DFT results

At the DFT (PBEsol) level, CoPtCu5 in No. 8 shows a distance from platinum to the closest atom in its first coordination shell of 2.548 angstrom and a longest Pt bond length in the first coordination shell of 2.611 angstrom.
According to MACE-MPA-0 (machine-learned potential), TiSi2O6 in No. 5 (+5.4% [001]/[010] shear strain) has an E(ε) − E(0) of 3.748 meV atom⁻¹ and a shearing stress (τ) of 1.467 GPa.
At the DFT (PBEsol) level, Zr2WGe6 in C222 shows a lowest zone-center optical phonon frequency (negative if imaginary) of 87.30 cm-1.
According to HSE06 hybrid DFT, SrCu4P3 in No. 123 has a near-Fermi-level density of states (DOS, window half-width ≈ 0.2 eV) of 0.215 states/eV per atom.
According to PET-MAD-S 1.6 (machine-learned potential), Lu3InC in No. 221 has a volume per atom of 21.3 Å³/atom.
At the r2SCAN meta-GGA level, ScPt2Ga7 in No. 139 shows a unit-cell parameter a of 4.207 angstrom, a unit-cell edge length c of 19.54 angstrom, a calculated density of 8.867 g/cm3 and a nearest-neighbor distance averaged over all atoms of 2.604 angstrom.
Experimentally, unstrained AgGaSe2 (chalcopyrite, I-42d) has a refractive index of 2.57. According to rSCAN, chalcopyrite AgGaSe2 (+3.38% [001]/[110] shear strain) has a lowest photon energy hν with α ≥ 10 μm⁻¹ of 2.225 eV, a 589 nm reflectivity of 27.82 %, a refractive index at 589 nm of 3.184, an imaginary part of the refractive index at 589 nm of 0.372, a refractive index at 193 nm of 2.198 and an imaginary part of the refractive index at 193 nm of 1.868.
At the DFT (PBEsol) level, MgCdZn2S4 in No. 121 shows a CBM effective mass of 0.18 mₑ.
At the DFT (PBEsol) level, TiTaCo6 in No. 225 shows a compression modulus of 257 GPa.
At the DFT (PBEsol) level, MoRu2Al6 in No. 69 ((001)-plane biaxial strain: +0.5%) shows a near-Fermi-level density of states (DOS, window half-width ≈ 0.2 eV) of 0.702 states/eV per atom, an E(ε) − E(0) of 0.681 meV atom⁻¹ and an average in-plane stress (σxx + σyy)/2 (tensile > 0) of 1.415 GPa.
According to r2SCAN meta-GGA, paramontroseite VO2 in Pnma (-1.6% biaxial strain in the (010) plane) has a longest O bond length in the first coordination shell of 2.075 angstrom and an ε⊥ (normal to the (010) plane) of 0.323 %.
At the HSE06 hybrid DFT level, NiHf in No. 166 (remark: doubtful: it includes the strain energy of another functional's geometry) shows a total energy with respect to the P31m structure of 261.2 meV atom⁻¹.
According to RS-DDH, C6H4F4Br2N2 in No. 2 has a theoretical bandgap energy of 6.79 eV.
According to r2SCAN meta-GGA, CsLi2I3 in P-4m2 (remark: doubtful) has a hole effective mass (harmonic mean over directions) of 1.548 mₑ.
At the TASK level, Ti5WMn4 in No. 123 (external pressure of 16 GPa) shows a near-Fermi-level density of states (DOS, window half-width ≈ 0.2 eV) of 0.938 states/eV per atom.
At the r2SCAN meta-GGA level, Al4Ni3Ag in No. 115 ([001] axis strained uniaxially by +0.8%) shows a unit-cell parameter a of 3.685 angstrom, a unit-cell edge length c of 7.813 angstrom, a calculated density of 6.134 g/cm3, a nearest-neighbor distance averaged over all atoms of 2.518 angstrom, a distance from nickel to the closest atom in its first coordination shell of 2.501 angstrom and a longest Ni bond length in the first coordination shell of 2.881 angstrom.
According to r²SCAN+D3(BJ), ZrTeFI in No. 1 has a CBM effective mass of 0.56 mₑ.
According to DFT-LDA, BaSnO3 in No. 11 (remark: doubtful) has a hole effective mass (harmonic mean over directions) of 7.861 mₑ.
Experimentally, HgCr2O4 (Fd-3m) has an ordered moment of 1.74 μB (for Cr, assuming a single magnetic phase, at a low temperature, by neutron diffraction, on a polycrystal). According to HSE06 hybrid DFT, HgCr2O4 in I41/amd (-3% biaxial strain in the (100) plane) has a theoretical Eg (direct) of 3.106 eV, a max. atomic spin moment ms of 2.455 μB, an E(ε) − E(0) of 17.85 meV atom⁻¹ and an average in-plane stress (σxx + σyy)/2 (tensile > 0) of -8.226 GPa.
According to DFT (PBEsol), Fe3As2O8 in No. 2 (ε_biax = +2% in the (001) plane, all other strains zero) has a magnetization M of 0.92 μ_B/atom.
At the EV93 level, YbI2 in No. 58 (+1.8% [001]/[100] shear strain) (remark: 4f levels left out) shows a theoretical Eg (direct) of 4.191 eV.
At the MACE-MPA-0 (machine-learned potential) level, InAu2Sb in P-1 shows a formation energy of -0.13 eV/atom.
According to PET-MAD-S 1.6+D3(BJ) (machine-learned potential), Ba6ZrO8 in No. 225 (+6.75% [110]/[001] shear strain) has an E(ε) − E(0) of 11.07 meV atom⁻¹ and a shearing stress (τ) of 2.523 GPa.
At the GAM level, CdGa7 in Fm-3m shows a lowest zone-center optical phonon frequency (negative if imaginary) of 61.51 cm-1.
At the r²SCAN+D3(BJ) level, Zn2SO4 in No. 13 (remark: doubtful) shows a CBM effective mass of 0.40 mₑ.
At the GW (G0W0 from r²SCAN) level, AlSiO3 in P-31m (+1.5% biaxial strain in the (0001) plane, other dimensions held) shows a theoretical bandgap energy of 7.94 eV.
At the HSE06 hybrid DFT level, CaInVF6 in No. 149 shows a formation energy of -3.22 eV/atom.
At the DFT (PBEsol) level, AuGeSb in No. 216 ([110] axis strained uniaxially by +3%) shows a theoretical bandgap energy of 0.00 eV.
According to PET-MAD-S 1.6+D3(BJ) (machine-learned potential), Zn4SeSTe2 in No. 39 has a compression modulus of 58 GPa.
According to MACE-MPA-0+D3(BJ) (machine-learned potential), In2Al4As5Sb in P3m1 has a VRH shear modulus G of 27.70 GPa, a Young's modulus (Voigt–Reuss–Hill average) of 73.17 GPa, a C11 of 106.5 GPa, a C12 of 54.37 GPa, a C13 of 39.99 GPa and a C33 of 131.9 GPa.
According to r²SCAN+D3(BJ), CH4N2Se in No. 129 (external pressure of 2 GPa) has a theoretical bandgap energy of 4.02 eV.
According to r2SCAN meta-GGA, Ag3Al5 in No. 8 ((001)-plane biaxial strain: -2%) has a near-Fermi-level density of states (DOS, window half-width ≈ 0.2 eV) of 0.232 states/eV per atom, an E(ε) − E(0) of 7.596 meV atom⁻¹ and an average in-plane stress (σxx + σyy)/2 (tensile > 0) of -4.014 GPa.